First-principles data

Hf3SiO8 (Immm)
functional: PBEsol
volume: 11.2 Å³ per atom

BaCaHf2O6 (P4/mmm)
functional: PBE
volume: 14.4 Å³ per atom

NiAl6 (Cmcm)
functional: PBEsol
volume: 15.2 Å³ per atom

FeNi₂ (I4/mmm)
functional: rev-vdW-DF2
volume: 10.9 Å³ per atom

CdCl₂ (R3̄m), uniaxial strain ∥ [112̄0]: +2%
functional: PET-OMat-S+D3(BJ) (machine-learned potential)
volume: 25.4 Å³ per atom
expt.: unstrained CdCl2 (R-3m): volume 24.94 Å³/atom (diffraction)

RuCoAl (Cmcm)
functional: PBEsol
volume: 12.5 Å³ per atom

Mn₃Co₃Sn₂ (Amm2), -3% isotropic strain within the (001) plane
functional: CHGNet 0.3.0 (machine-learned potential)
volume: 13.8 Å³ per atom

LuYAl₂O₆ (R32)
functional: SevenNet-l3i5 (machine-learned potential)
volume: 10.2 Å³ per atom

WMoSe4 (P-6m2), +1.5% biaxial strain in the (0001) plane
functional: PET-OMat-S+D3(BJ) (machine-learned potential)
volume: 20.3 Å³ per atom

In₂NP (P6̄m2)
functional: rev-vdW-DF2
volume: 21.8 Å³ per atom

Bi₂Se (P3̄m1), +1.2% isotropic strain within the (101̄0) plane
functional: GFN1-xTB (tight binding)
volume: 28.6 Å³ per atom

Ge₅Si₂C₃ (Cm), at 8 GPa
functional: r2SCAN
volume: 13.2 Å³ per atom

NiAs-type TiAs, +1.6% isotropic strain within the (0001) plane
functional: PBE
volume: 18.3 Å³ per atom

ordered Ge₁.₅Si₁.₅N₄ (Pm), uniaxial strain ∥ [001]: -1%
functional: MACE-MPA-0 (machine-learned potential)
volume: 11.5 Å³ per atom

Al₂Rh (P4/mmm)
functional: WC
volume: 16.7 Å³ per atom

Sn₄Ge₃C (P4̄3m), at 4.5 GPa
functional: PBE
volume: 24.4 Å³ per atom